Calculated properties

Within TASK, CsCl-type CsI (space group Pm-3m) is found to have a calculated minimum direct band gap of 6.405 eV. In the lab, it shows a band gap of 6.2 eV. Within rev-vdW-DF2, CuGeSb₂Te₅ (space group P3m1, no. 156) (ε = -1.5% along [1-100], all other strain components zero) is found to have a ⟨d_NN⟩ of 2.893 Å, a d_min(Ge–first shell) of 2.927 Å and a distance from Ge to its farthest first-shell neighbor of 2.978 Å. Within DFT (LDA), Bi₃SbS₃Te₃ (space group R3m, no. 160) (ε = +2% along [1-100], all other strain components zero) is found to have a calculated minimum direct band gap of 0.423 eV. Within PBE0@PBE, ZnCaO₂ (space group P3m1, no. 156) (under biaxial strain of +2% in the (0001) plane, other dimensions fixed) is found to have a calculated band gap of 4.48 eV. A 2D slab of BiScSb₂Se₂Te₄ was studied in DFT (LDA), where its calculated minimum direct band gap equals 0.920 eV. Within DFT-PBEsol, fcc cobalt metal is found to have a B_0 of 250 GPa. As measured, Co (Fm-3m) has a bulk modulus of 187 GPa (fcc). MoNb₃O₆ (space group R3, no. 146) was studied in PET-OMat-S (machine-learned potential), where its wavenumber of the lowest-lying optical phonon at the Brillouin zone centre (negative if imaginary) equals 145.3 cm^-1. Within DFT-PBEsol, ordered NiSi₀.₇₅Ge₀.₂₅ (space group Pm, no. 6) (-1.2% biaxial strain parallel to (010)) (remark: doubtful) is found to have a strain energy of 1.535 meV atom⁻¹. Within PBE0, NbAl₂SbO₈ (space group Cm, no. 8) is found to have a calculated band gap of 5.61 eV. Within LAK, Ni₅Co₃Si₈ (space group Pm, no. 6) (under uniaxial strain of -2% in the [001] direction) is found to have a DOS within ~0.4 eV of E_F of 0.278 states/eV per atom. Within DFT-PBE, Sn8SiC (space group Imm2) is found to have a ΔH_f of 0.38 eV/atom. Within DFT-PBE, SbNbO₄ (space group Cmmm, no. 65) (remark: doubtful: it includes the strain energy of another functional's geometry) is found to have a ΔH_f of -1.80 eV/atom. NiCu₂O₃ (space group P4₂/mmc, no. 131) was studied in PET-MAD-S 1.6 (machine-learned potential), where its B_0 equals 169 GPa. Within DFT-PBE, LiNiF4 (space group Cmmm) is found to have a mass density of 3.644 g/cm3, a ⟨d_NN⟩ of 1.888 Å, a cell length a of 6.217 Å, a lattice parameter c of 3.010 Å and a Li-site bond length averaged over the 6 nearest neighbours of 2.058 Å. Within PET-OMat-S (machine-learned potential), Ge₄C (space group I-4m2, no. 119) is found to have a mean atomic volume of 18.5 Å3/atom. zinc-blende ZnS (-1% biaxial strain parallel to (111)) was studied in PET-OMAD-S+D3(BJ) (machine-learned potential) (remark: without LO-TO splitting), where its highest phonon wavenumber at q = 0 (without LO–TO splitting) equals 300 cm^-1. In experiments on unstrained ZnS (F-43m), the highest zone-centre phonon is 277 cm⁻¹ (Raman scattering at room temperature). Within WC, A15 PtMo₃ is found to have a calculated band gap of 0.00 eV. Experiment gives it a band gap of 0 eV (A15, a metal, no gap). Sn₂AuPt (space group P-3m1, no. 164) was studied in PET-OMat-S (machine-learned potential), where its mean atomic volume equals 22.2 Å3/atom. Within PBE+U, Co₁₂GdC₆ (space group R-3m, no. 166) is found to have a mean atomic volume of 9.5 Å3/atom. TiS2 (space group Fm-3m) was studied in PW91 (remark: doubtful), where its DOS within ~0.2 eV of E_F equals 0.954 states/eV per atom. ordered Cd₀.₅Hg₀.₅Te (space group R3m, no. 160) was studied in DFT-r2SCAN, where its mean atomic volume equals 35.4 Å3/atom. Within WC, ordered Sc₀.₆Ga₀.₄N (space group C2/m, no. 12) (-1.5% biaxial strain parallel to (001)) is found to have a hole effective mass m_h* harmonically averaged over directions of 0.471 m_0. Within MACE-MPA-0 (machine-learned potential), NbPbSr₂O₆ (space group I4/m, no. 87) is found to have a ΔH_f of -2.49 eV/atom. Within PET-OMAD-S+D3(BJ) (machine-learned potential), epsilon-InSe (space group P-6m2) (-1.5% biaxial strain in the (0001) plane) is found to have a wavenumber of the lowest-lying optical phonon at the Brillouin zone centre (negative if imaginary) of -29.59 cm^-1. Bi₄Sb₂Te₉ (space group C2/m, no. 12) (ε = -4.5% along [010], all other strain components zero) was studied in PBE+D3(BJ), where its tension-positive uniaxial stress equals -3.956 GPa. SnZrBa₂O₆ (space group P4/mmm, no. 123) was studied in DFT-PBEsol, where its mean atomic volume equals 14.4 Å3/atom. Within MACE-MPA-0 (machine-learned potential), lanthanum sesquioxide (space group P6/mmm, no. 191) is found to have a mean atomic volume of 22.9 Å3/atom. When La2O3 (Ia-3) is measured, the volume is 18.62 Å³/atom (diffraction). Within DFT-PBE, ordered Mg₀.₅Zn₀.₅O (space group P3m1, no. 156) (+1.5% biaxial strain parallel to (0001)) (remark: without LO-TO splitting) is found to have a highest phonon wavenumber at q = 0 (without LO–TO splitting) of 504 cm^-1. Fe₈VSr₄O₁₇ (space group C2, no. 5) was studied in PBE+U, where its max. atomic spin moment m_s equals 4.290 μB. Ga₂PN (space group P-4m2, no. 115) was studied in PBE+D3(BJ), where its mean atomic volume equals 15.6 Å3/atom. Within PBE+D3, AlGaS₃ (space group Cm, no. 8) is found to have a CBM effective mass of 0.57 m_0. Within PBE+D3(BJ), SbInSeTe₂ (space group R3m, no. 160) (constrained to the SbGaSeTe₂ lattice) is found to have a ⟨d_NN⟩ of 2.892 Å and an In-site bond length averaged over the 6 nearest neighbours of 2.863 Å.